Simulation summary

1. Pd2SeTe [P-6m2], -1% biaxial strain in the (11-20) plane: GGA-PBE a-axis lattice constant 4.046 Å, c-axis length 5.668 Å, calculated density 8.562 g/cm³, mean nearest-neighbor separation 2.715 Å, distance from palladium to the closest atom in its first coordination shell 2.707 Å, longest center-to-vertex distance in the Pd coordination polyhedron 2.875 Å
2. Ca2GaIn [Amm2]: PET-OMAD-S (machine-learned potential) isotropic shear modulus μ (Hill approximation) 22.64 GPa, isotropic Young's modulus in the Voigt–Reuss–Hill (VRH) scheme 55.63 GPa, Poisson's ratio νH in the Hill approximation 0.229, aggregate compressional wave velocity VP 3.985 km/s, transverse wave speed cT in a polycrystalline solid 2.363 km/s, Debye temperature ΘD from the average sound velocity 259.4 K
3. tetragonal ordered SnZr₀.₅Ti₀.₅O₃ [No. 99]: GGA-PBEsol average electron effective mass 0.32 m_e
4. trigonal gallium aluminum nitride Ga₂AlN₃ [No. 156], +4.5% biaxial strain in the (0001) plane, other dimensions held: MACE-MPA-0+D3(BJ) (machine-learned potential) (remark: without LO-TO splitting) highest optical phonon frequency at Γ 706 cm⁻¹
5. trigonal MoRu₂Ir₂Al₄ intermetallic [No. 156], +1.5% uniaxial strain along [0001]: DFT-LDA electronic density of states near the Fermi level (within about 0.2 eV) 0.714 states/eV per atom, elastic strain energy 1.060 meV per atom, stress along the uniaxial loading direction (positive for tension) 1.526 GPa
6. tetragonal ordered Ba₀.₅Sr₀.₅F₂ [No. 123], +1% biaxial strain in the (100) plane: GGA-PBE calculated energy gap 6.40 eV
7. orthorhombic yttrium bismuth tantalum oxide Y₂BiTaO₇ [No. 74]: HSE06 hybrid DFT calculated energy gap 3.16 eV
8. orthorhombic niobium nickel silicide NbNiSi₂ [No. 25]: PET-OMat-S (machine-learned potential) lowest Γ-point phonon frequency excluding acoustic modes (imaginary reported as negative) 25.88 cm⁻¹
9. hexagonal manganese bismuthide (MnBi) [No. 194], -2.25% biaxial strain in the (11-20) plane, other dimensions held: DFT-LDA magnetization M 1.40 μB/atom [experimental value: MnBi (P63/mmc): net moment 2.05 μB/atom (at 5 K, by magnetometry, on a single crystal)]
10. rhombohedral yttrium indium aluminum oxide YIn₂AlO₆ [No. 146], -0.8% uniaxial strain along [0001]: HSE06@PBE calculated Eg (direct) 3.987 eV
11. trigonal MoTa₃S₇Se [No. 156]: r2SCAN+D3(BJ) E_f -1.16 eV atom⁻¹
12. SiGeO4 [P21], +1.5% biaxial strain in the (001) plane: RPBE (remark: doubtful) hole effective mass (harmonic mean over directions) 3.175 m_e